At the optB86b-vdW level, trigonal Sc2AlN3 (P-3m1, trigonal) shows a shear modulus (Hill average) of 155.1 GPa, a Young's modulus (Hill average) of 377.0 GPa, an elastic constant C11 of 442.4 GPa, an elastic constant C12 of 122.7 GPa and an elastic constant C13 of 94.86 GPa. Measurements on Si (Fd-3m) find a shear modulus of 65 GPa, a Young's modulus of 160 GPa (diamond), a C11 of 165 GPa (293 K), a C12 of 63.9 GPa (diamond, 300 K), a C44 of 79.6 GPa (diamond, single crystal, pure) and a Poisson's ratio of 0.28 (cubic). At the PET-MAD-S 1.6 (machine-learned potential) level, elemental silicon (Si) shows a shear modulus (Hill average) of 56.01 GPa, a Young's modulus (Hill average) of 138.2 GPa, an elastic constant C11 of 141.3 GPa, an elastic constant C12 of 59.34 GPa, an elastic constant C44 of 69.03 GPa and a Poisson's ratio (Hill average) of 0.234. At the PET-OMat-S (machine-learned potential) level, NbSi3CGe3 (R3m) shows a shear modulus (Hill average) of 18.39 GPa, a Young's modulus (Hill average) of 51.21 GPa, an elastic constant C11 of 87.95 GPa, an elastic constant C12 of 66.59 GPa, an elastic constant C13 of 67.19 GPa and an elastic constant C33 of 165.5 GPa. At the PBE level, orthorhombic ordered Mg0.75Hg0.25O (Cmmm, orthorhombic) shows a shear modulus (Hill average) of 55.53 GPa and a Young's modulus (Hill average) of 147.0 GPa. In experiments on TiNbCN (alloy, Fm-3m), the Young's modulus is 460 GPa (sound velocity) and the Poisson's ratio is 0.22 (sound velocity). According to PET-MAD-S 1.6 (machine-learned potential), hexagonal TiNbCN (P-6m2, hexagonal) has a shear modulus (Hill average) of 92.39 GPa, a Young's modulus (Hill average) of 239.9 GPa, a Poisson's ratio (Hill average) of 0.298, a longitudinal speed of sound in a polycrystal of 7.552 km/s, a transverse speed of sound in a polycrystal of 4.049 km/s and an elastic Debye temperature of 583.4 K. According to EAM (force field), CoPtNi6 (Fm-3m) has a shear modulus (Hill average) of 76.13 GPa, a Young's modulus (Hill average) of 202.5 GPa, an elastic constant C11 of 253.9 GPa, an elastic constant C12 of 170.6 GPa, an elastic constant C44 of 113.9 GPa and a Poisson's ratio (Hill average) of 0.330. According to PET-OMat-S (machine-learned potential), SnWTe8 (P422) has a shear modulus (Hill average) of 7.59 GPa, a Young's modulus (Hill average) of 19.77 GPa, an elastic constant C11 of 46.17 GPa, an elastic constant C12 of 13.09 GPa, an elastic constant C13 of 1.58 GPa and an elastic constant C33 of 31.41 GPa. According to PET-MAD-S 1.6 (machine-learned potential), orthorhombic PbSi3C2Ge2 (Cmm2, orthorhombic) has a shear modulus (Hill average) of 48.80 GPa, a Young's modulus (Hill average) of 124.7 GPa, a Poisson's ratio (Hill average) of 0.277, a longitudinal speed of sound in a polycrystal of 5.306 km/s, a transverse speed of sound in a polycrystal of 2.946 km/s and an elastic Debye temperature of 379.9 K. At the SevenNet-l3i5 (machine-learned potential) level, tetragonal NbTeF2 (P4/mmm, tetragonal) shows a shear modulus (Hill average) of 34.26 GPa, a Young's modulus (Hill average) of 90.43 GPa, an elastic constant C11 of 215.2 GPa, an elastic constant C12 of 19.58 GPa, an elastic constant C13 of 7.50 GPa and an elastic constant C33 of 253.0 GPa. According to MACE-MPA-0 (machine-learned potential), tetragonal Ba3HfZr2O9 (P4/mmm, tetragonal) has a shear modulus (Hill average) of 89.05 GPa, a Young's modulus (Hill average) of 223.7 GPa, a Poisson's ratio (Hill average) of 0.256, a longitudinal speed of sound in a polycrystal of 6.384 km/s, a transverse speed of sound in a polycrystal of 3.656 km/s and an elastic Debye temperature of 487.8 K. Experimentally, GaN (P63mc) has a shear modulus of 118 GPa, a Young's modulus of 294 GPa, a C11 of 390 GPa (wurtzite), a C12 of 129.2 GPa (wurtzite, single crystal, 303 K, resonant ultrasound spectroscopy with laser-Doppler interferometry), a C13 of 106 GPa (wurtzite) and a C33 of 398 GPa (single crystal, 300 K). At the MACE-MPA-0 (machine-learned potential) level, gallium mononitride (GaN) shows a shear modulus (Hill average) of 102.0 GPa, a Young's modulus (Hill average) of 251.1 GPa, an elastic constant C11 of 309.8 GPa, an elastic constant C12 of 102.9 GPa, an elastic constant C13 of 56.22 GPa and an elastic constant C33 of 346.5 GPa. At the GFN1-xTB (tight binding) level, monoclinic SnSi2Ge3 (Cc, monoclinic) shows a shear modulus (Hill average) of 34.01 GPa, a Young's modulus (Hill average) of 88.65 GPa, a highest zone-centre vibration of the computed cell of 349.7 cm⁻¹ and an energy relative to the Imm2 order of -2.742 meV/atom. According to PET-OMat-S+D3(BJ) (machine-learned potential), trigonal SiSSe (P3m1, trigonal) (in the unit cell of GeSSe) has a shear modulus (Hill average) of 14.21 GPa, a Young's modulus (Hill average) of 33.52 GPa, an elastic constant C11 of 110.2 GPa, an elastic constant C12 of 28.40 GPa, an elastic constant C13 of 1.08 GPa and an elastic constant C33 of 3.31 GPa. According to PBEsol, cubic Yb3SnO (Pm-3m, cubic) (in the unit cell of Sr3SnO) has a shear modulus (Hill average) of 27.66 GPa, a Young's modulus (Hill average) of 52.32 GPa, an elastic constant C11 of 40.83 GPa, an elastic constant C12 of 3.19 GPa and an elastic constant C44 of 35.79 GPa. At the MACE-MPA-0 (machine-learned potential) level, tetragonal Ba2BiNbO6 (P4/mmm, tetragonal) shows a shear modulus (Hill average) of 49.58 GPa, a Young's modulus (Hill average) of 128.6 GPa, an elastic constant C11 of 215.7 GPa, an elastic constant C12 of 53.24 GPa, an elastic constant C13 of 51.00 GPa and an elastic constant C33 of 209.9 GPa. According to SevenNet-l3i5 (machine-learned potential), Zr4TiO10 (R-3m) has a shear modulus (Hill average) of 85.52 GPa, a Young's modulus (Hill average) of 228.8 GPa, an elastic constant C11 of 341.4 GPa, an elastic constant C12 of 165.2 GPa, an elastic constant C13 of 197.7 GPa and an elastic constant C33 of 310.1 GPa. According to SevenNet-l3i5 (machine-learned potential), SnSi11 (P3m1) has a shear modulus (Hill average) of 41.41 GPa, a Young's modulus (Hill average) of 106.1 GPa, an elastic constant C11 of 140.9 GPa, an elastic constant C12 of 53.54 GPa, an elastic constant C13 of 47.87 GPa and an elastic constant C33 of 146.9 GPa. According to PBEsol, tetragonal Li2ZrWO6 (P4/m, tetragonal) has a shear modulus (Hill average) of 84.84 GPa, a Young's modulus (Hill average) of 212.4 GPa, an elastic constant C11 of 215.6 GPa, an elastic constant C12 of 110.6 GPa and an elastic constant C13 of 49.14 GPa. At the PET-OMat-S (machine-learned potential) level, tetragonal Ti2PtCu (P4/mmm, tetragonal) shows a shear modulus (Hill average) of 31.84 GPa, a Young's modulus (Hill average) of 89.32 GPa, an elastic constant C11 of 172.8 GPa, an elastic constant C12 of 153.4 GPa, an elastic constant C13 of 143.7 GPa and an elastic constant C33 of 158.3 GPa. According to SevenNet-0 (machine-learned potential), CoBi2SnO6 (R3) has a shear modulus (Hill average) of 28.65 GPa, a Young's modulus (Hill average) of 77.12 GPa, an elastic constant C11 of 156.4 GPa, an elastic constant C12 of 100.1 GPa, an elastic constant C13 of 43.46 GPa and an elastic constant C33 of 103.8 GPa. According to MACE-MPA-0+D3(BJ) (machine-learned potential), GaYO3 (P3m1) has a shear modulus (Hill average) of 34.37 GPa, a Young's modulus (Hill average) of 92.18 GPa, an elastic constant C11 of 230.4 GPa, an elastic constant C12 of 126.5 GPa, an elastic constant C13 of 62.21 GPa and an elastic constant C33 of 79.65 GPa. According to PET-OMAD-S (machine-learned potential), cubic Al4PN3 (P-43m, cubic) has a shear modulus (Hill average) of 72.54 GPa, a Young's modulus (Hill average) of 188.7 GPa, an elastic constant C11 of 217.6 GPa, an elastic constant C12 of 127.6 GPa, an elastic constant C44 of 99.89 GPa and a Poisson's ratio (Hill average) of 0.300. At the MACE-MPA-0 (machine-learned potential) level, hexagonal Ta3SnTe6 (P63/mcm, hexagonal) shows a shear modulus (Hill average) of 21.62 GPa, a Young's modulus (Hill average) of 53.58 GPa, an elastic constant C11 of 84.47 GPa, an elastic constant C12 of 18.10 GPa, an elastic constant C13 of 20.67 GPa and an elastic constant C33 of 38.91 GPa. In the lab, Ge (Fd-3m) shows a shear modulus of 56.4 GPa (treated as isotropic solid), a Young's modulus of 138 GPa, a C11 of 128.53 GPa (single crystal, 293 K, high purity), a C12 of 48.3 GPa (single crystal, 298 K), a C44 of 66.8 GPa (diamond cubic, single crystal, 298 K, n-type, 45 ohm cm) and a Poisson's ratio of 0.278 (close to -s12/s11, cube-axis value). At the CHGNet 0.3.0 (machine-learned potential) level, diamond-cubic Ge (Fd-3m) shows a shear modulus (Hill average) of 4.31 GPa, a Young's modulus (Hill average) of 12.60 GPa, an elastic constant C11 of 61.11 GPa, an elastic constant C12 of 49.94 GPa, an elastic constant C44 of 3.62 GPa and a Poisson's ratio (Hill average) of 0.461. At the PBE+D3(BJ) level, hexagonal ordered In0.5Ga0.5S (P-6m2, hexagonal) (in the unit cell of InGaSe2) shows a shear modulus (Hill average) of 11.64 GPa, a Young's modulus (Hill average) of 26.32 GPa, an elastic constant C11 of 62.91 GPa, an elastic constant C12 of 11.99 GPa and an elastic constant C13 of 0.41 GPa. According to MACE-MPA-0 (machine-learned potential), cubic SnOS (P213, cubic) has a shear modulus (Hill average) of 10.38 GPa, a Young's modulus (Hill average) of 29.98 GPa, an elastic constant C11 of 123.7 GPa, an elastic constant C12 of 70.20 GPa, an elastic constant C44 of 4.82 GPa and a Poisson's ratio (Hill average) of 0.443. At the SevenNet-l3i5+D3(BJ) (machine-learned potential) level, tetragonal Ge2CO2 (I-4m2, tetragonal) (remark: doubtful: it relaxed to a cell whose proportions differ from the given one's by over 8%) shows a shear modulus (Hill average) of 22.39 GPa, a Young's modulus (Hill average) of 56.24 GPa, an elastic constant C11 of 196.5 GPa, an elastic constant C12 of 4.63 GPa, an elastic constant C13 of 13.39 GPa and an elastic constant C33 of 24.84 GPa. According to MACE-MPA-0 (machine-learned potential), cubic RbO4I (F-43m, cubic) has a shear modulus (Hill average) of 4.17 GPa, a Young's modulus (Hill average) of 11.17 GPa, an elastic constant C11 of 13.85 GPa, an elastic constant C12 of 10.33 GPa and an elastic constant C44 of 7.34 GPa. At the PBE level, rhombohedral CdSnS2 (R-3m, rhombohedral) shows a shear modulus (Hill average) of 26.66 GPa, a Young's modulus (Hill average) of 70.00 GPa, an elastic constant C11 of 99.87 GPa, an elastic constant C12 of 46.31 GPa and an elastic constant C13 of 45.73 GPa. At the SevenNet-l3i5 (machine-learned potential) level, hexagonal LaMn3Si2 (P6/mmm, hexagonal) shows a shear modulus (Hill average) of 40.19 GPa, a Young's modulus (Hill average) of 106.4 GPa, an elastic constant C11 of 129.2 GPa, an elastic constant C12 of 87.67 GPa, an elastic constant C13 of 69.19 GPa and an elastic constant C33 of 207.1 GPa. Experiment gives NiAl (Pm-3m) a shear modulus of 71.5 GPa (B2, 298 K), a Young's modulus of 206 GPa (B2), a C11 of 211.5 GPa (single crystal), a C12 of 143.2 GPa (single crystal), a C44 of 112 GPa (B2, single crystal, 298 K) and a Poisson's ratio of 0.31 (single crystal, aggregate average of measured single-crystal constants). At the EAM (force field) level, β-nickel monoaluminide shows a shear modulus (Hill average) of 24.30 GPa, a Young's modulus (Hill average) of 67.42 GPa, an elastic constant C11 of 104.2 GPa, an elastic constant C12 of 97.28 GPa, an elastic constant C44 of 65.41 GPa and a Poisson's ratio (Hill average) of 0.387. According to PET-MAD-S 1.6 (machine-learned potential), hexagonal BaPtPb (P-6m2, hexagonal) has a shear modulus (Hill average) of 11.81 GPa, a Young's modulus (Hill average) of 32.76 GPa, an elastic constant C11 of 84.46 GPa, an elastic constant C12 of 74.67 GPa, an elastic constant C13 of 32.28 GPa and an elastic constant C33 of 44.78 GPa.